β-NbPd3 (Pmmn): theory against experiment

### Volume
| source | value | notes |
|---|---|---|
| r²SCAN | 15.28 Å³/atom | calculated |
| measured | 15.06 Å³/atom | diffraction |